Computed values

At the r2SCAN+D3(BJ) level, H₂InI₃Br₂ (space group P1) shows a volume per atom of 34.2 Å3/atom.
According to rev-vdW-DF2, Y₂RhSi (space group Amm2) has a volume per atom of 21.6 Å3/atom.
At the HSE06 level, PbLaAgSeTe₂ (space group Cmcm) shows a volume per atom of 30.2 Å3/atom.
According to r²SCAN, Cd₃Hg₃Se₅Te (space group P3m1) has a volume per atom of 30.2 Å3/atom.
At the HISS level, TaRh₂Ga (space group I4/mmm) shows a volume per atom of 14.4 Å3/atom.
According to optPBE-vdW, IrSF (space group P3m1) (at 4 GPa) has a volume per atom of 15.1 Å3/atom.
At the r²SCAN level, MnIrCoPb (space group F4̄3m) (at 12 GPa) shows a volume per atom of 14.5 Å3/atom.
According to r²SCAN, HfNbO₄ (space group I4̄m2) (at 12 GPa) has a volume per atom of 12.7 Å3/atom.
According to optPBE-vdW, PtRhCuAl (space group P4₂/mmc) has a volume per atom of 13.8 Å3/atom.
At the HSE06 level, ordered Sr₀.₅Ca₀.₅CO₃ (space group R3̄) shows a volume per atom of 13.4 Å3/atom. When Sr0.5Ca0.5CO3 (Pmc21) is measured, the volume is 12.24 Å³/atom (diffraction).
At the PBEsol+U level, ErIrSi₃ (space group I4mm) shows a volume per atom of 16.9 Å3/atom.
According to HSE06, CdMgZnSSe2 (space group Cc) has a volume per atom of 24.9 Å3/atom.
According to PET-OMat-S (machine-learned potential), Co2AlSi2 (space group P-3m1) has a volume per atom of 12.5 Å3/atom.
At the r²SCAN level, CrB-type scandium monosilicide ([010] axis strained uniaxially by -1%) shows a volume per atom of 18.0 Å3/atom.
At the OFR2 level, AuCd-type MoPt ([001] axis strained uniaxially by -0.5%) shows a volume per atom of 14.9 Å3/atom.
At the r²SCAN level, MgMoN2 (space group P63/mmc) (+4.5% biaxial strain in the (10-10) plane) shows a volume per atom of 10.3 Å3/atom. Experiment gives unstrained MgMoN2 (P63/mmc) a volume of 9.68 Å³/atom (298 K, diffraction).